Computed values

LDA predicts that a sheet of 2H-WS2 (P63/mmc) (2 layers) has an ionization potential of 5.6 eV. As measured, WS2 (R3m) has an ionisation energy of 5.74 eV (film, 1 layer).
PBE gives the (111) face of c-Si (film thickness: 15.8 Å, termination: H) a distance between the film's outermost nuclei other than H of 13.37 Å and a shortest distance between two atoms other than H of 2.361 Å.